Calculated properties

| crystal | symmetry | system | experimental value | theory | remark | result |
|---|---|---|---|---|---|---|
| orthorhombic MnSiN2(100) slab | Pna21, No. 33 | - | - | r²SCAN | - | ionization potential 4.25 eV |
| alpha-cristobalite SiO2 | P41212 | - | shear modulus = 39.1 GPa (single crystal, Brillouin scattering), Young's modulus = 65 GPa (low cristobalite, 296 K) | r²SCAN | - | shear modulus 43 GPa; Young's modulus 65 GPa |
| MgBeSiS4 | I-4 | - | - | HSE | - | theoretical band gap 4.26 eV |
| tetragonal CaW4C4(100) slab | I4/m, No. 87 | - | - | GGA-PBEsol | - | surface energy 2.36 J/m² |
| MoRu3Os4 | P-6m2 | - | - | r²SCAN | - | net magnetic moment 0.00 μB per atom |
| Cs3AgAl4O8 | P-1 | - | - | DD-RSH-CAM with spin-orbit coupling | - | theoretical band gap 6.61 eV |
| tetragonal Li2CuAgH4 | I-42m, No. 121 | - | - | HSE | - | theoretical least direct gap 2.65 eV; theoretical band gap with spin-orbit coupling 1.60 eV; density 4.13 g/cm³; energy above competing phases 61 meV/atom |
| tetragonal CsLaNi4P4 | P4/nmm, No. 129 | - | - | r²SCAN | - | formation energy -0.81 eV per atom |
| tetragonal NdNi2Si2(103) slab | I4/mmm, No. 139 | without spin polarization | - | GGA-PBEsol | - | surface energy 1.57 J/m² |
| monoclinic LiTiO(AsO4) | C2/c, No. 15 | - | - | G0W0@r2SCAN, before the exciton | - | theoretical band gap by G0W0, before the exciton 4.94 eV |
| cubic CaCl2 | Fm-3m, No. 225 | - | CaCl2 (deformed rutile, Pnnm): static permittivity = 10.5 | PBE0 | - | static dielectric constant 9.8 |
| tetragonal Ca3Al2Ge3O12 | I41/acd, No. 142 | - | - | r²SCAN | - | density-of-states mass of the electrons 0.43 mₑ; density-of-states mass of the holes 6.39 mₑ; electrons' least distance to the next band, among the states near their edge 1.27 eV; electron mass in the lightest direction 0.43 mₑ; electron mass in the heaviest direction 0.44 mₑ; distance from the electrons' edge to the other spin's 0.00 eV |
| tetragonal LuCuAsO | P4/nmm, No. 129 | - | - | r2SCAN, for the best-conducting or the mean polarisation | - | energy of the lowest plasmon for the best-conducting or the mean polarisation 1.93 eV |
| tetragonal MgWOF5 | P4, No. 75 | - | - | r2SCAN+U | the magnetic order is undecided | net magnetic moment 0.12 μB per atom |
| Fr2SiO3 | C2/m | (31-2) surface | - | GGA-PBEsol | perhaps lowered by a distortion | surface energy 0.26 J/m² |
| CrH2 | R-3m | - | - | HSE06+D3 | - | density 4.18 g/cm³; energy above competing phases 33 meV/atom |
| tetragonal LaOSe | I41/acd, No. 142 | temperature: 900, bands: hse06, carriers: electrons, doping: 19 | - | strained cells' stresses (r2SCAN) | - | longitudinal modulus, as AMSET was given it 143 GPa |
| Ru2AlP | P21 | - | - | HSE | - | theoretical least direct gap 0.69 eV |
| trigonal Ga6ON5 | P3m1, No. 156 | - | - | r²SCAN | - | formation energy -0.69 eV per atom |
| triclinic AgRh3As2Se6 | P1, No. 1 | - | - | r2SCAN+rVV10 | - | formation energy -0.46 eV per atom |
| ZnBeFe2Si2O8 | R3 | - | - | r2SCAN+U, at 300 K with vibrations | - | volume at 300 K with vibrations by r2SCAN+U 11.74 Å³ per atom |
| monoclinic WSi2O6 | C2/c, No. 15 | - | - | r2SCAN+U | without scattering by spins | lattice thermal conductivity along a at 300 K by the Boltzmann equation in r2SCAN+U 5.33 W/(m K); lattice thermal conductivity along b at 300 K by the Boltzmann equation in r2SCAN+U 4.12 W/(m K); lattice thermal conductivity along c at 300 K by the Boltzmann equation in r2SCAN+U 7.79 W/(m K); lattice thermal conductivity in its best direction at 300 K by the Boltzmann equation in r2SCAN+U 7.79 W/(m K); mean lattice thermal conductivity with one isotope of each element at 300 K by the Boltzmann equation in r2SCAN+U 5.66 W/(m K) |
| monoclinic Bi8TiF6 | P21/m, No. 11 | - | - | r²SCAN | - | net magnetic moment 0.00 μB per atom |
| NdCrB4 | Cmmm | (110) surface | - | r²SCAN | - | work function 3.68 eV |